Calculated properties

B1 sodium iodide, at the r2SCAN+rVV10 geometry by hybrid DFT (HSE06) (remark: on the structure from r²SCAN+rVV10, of the electrons alone, at long wavelengths) => RI 1.79, birefringence 0.000; vs experiment: refractive index 1.774 (powder, at 589 nm, grain immersion in white light)
CdCl2-type NiI2 [R-3m], on the r2SCAN structure by hybrid DFT (HSE06) (remark: on the structure from r²SCAN, of the electrons alone, at long wavelengths) => RI 2.28, birefringence 0.400
Ca$_{3}$Al$_{2}$Si$_{3}$O$_{12}$ [Ia$\bar{3}$d, cubic] by r²SCAN+D3 (remark: of the electrons alone, at long wavelengths) => RI 1.75, birefringence 0.000; vs experiment: refractive index 1.735 (grossular garnet, natural mineral)
2H-SnS2 [P-3m1], on the r2SCAN+rVV10 structure by DFT (r2SCAN) (remark: of the electrons alone, at long wavelengths) => RI 2.59, birefringence 0.462; vs experiment: refractive index 2.16 (at 589 nm, least principal value), size of the birefringence 0.69 (CdI2 type, single crystal, at 690 nm)
niningerite (magnesium sulfide) by revPBE+D3 (remark: of the electrons alone, at long wavelengths) => RI 2.31, birefringence 0.000; vs experiment: refractive index 2.268 (at 589 nm, 298 K)
orthorhombic perovskite samarium scandate by DFT (r2SCAN) (remark: of the electrons alone, at long wavelengths) => RI 2.11, birefringence 0.0572; vs experiment: SmScO3 (Pnma): refractive index 2.07 (film, ellipsometry at 400 nm)
bixbyite indium(III) oxide by HSE06+D3 (remark: of the electrons alone, at long wavelengths) => RI 1.99, birefringence 0.000; vs experiment: refractive index 2.08 (cubic, Tl2O3 type, at 589.3 nm)
YVO4 [I41/amd] by r²SCAN0 (remark: of the electrons alone, at long wavelengths) => RI 1.90, birefringence 0.164; vs experiment: refractive index 1.98 (zircon type, at 589 nm, synthetic), size of the birefringence 0.2268 (single crystal, at 589 nm, positive uniaxial)
magnesium oxide [Fm$\bar{3}$m, cubic], structure relaxed at the r²SCAN level by r²SCAN with independent particles and r²SCAN's gap, at 589 nm => RI 1.74, birefringence 0.000; vs experiment: refractive index 1.7366 (at 589 nm, isotropic)
rock-salt cesium fluoride by DFT (LDA) (remark: of the electrons alone, at long wavelengths) => RI 1.59, birefringence 0.000; vs experiment: refractive index 1.48 (emission peak 390 nm)
BaSm2ZnO5 [Pnma] by DFT (LDA) (remark: of the electrons alone, at long wavelengths) => RI 2.18, birefringence 0.0323
wurtzite beryllium oxide by HSEsol (remark: of the electrons alone, at long wavelengths) => RI 1.72, birefringence 0.0159; vs experiment: refractive index 1.72 (hexagonal, at 589 nm), size of the birefringence 0.015 (bromellite, at 589 nm)
rock-salt lead selenide [Fm$\bar{3}$m, cubic] by DFT (r2SCAN) (remark: of the electrons alone, at long wavelengths) => RI 4.13, birefringence 0.000; vs experiment: refractive index 4.74 (at 10420 nm)
CTGS (CTGS) by DFT-PBEsol (remark: of the electrons alone, at long wavelengths) => RI 1.89, birefringence 0.0827
α′-NaV$_{2}$O$_{5}$, lattice parameters and atomic positions from r2SCAN+D3 by PBEsol+U (remark: on the structure from r²SCAN+D3, of the electrons alone, at long wavelengths) => RI 2.92, birefringence 2.15
HgSb4S8 [C2/c] by BLYP (remark: it relaxed far from the starting structure; of the electrons alone, at long wavelengths) => RI 2.30, birefringence 0.532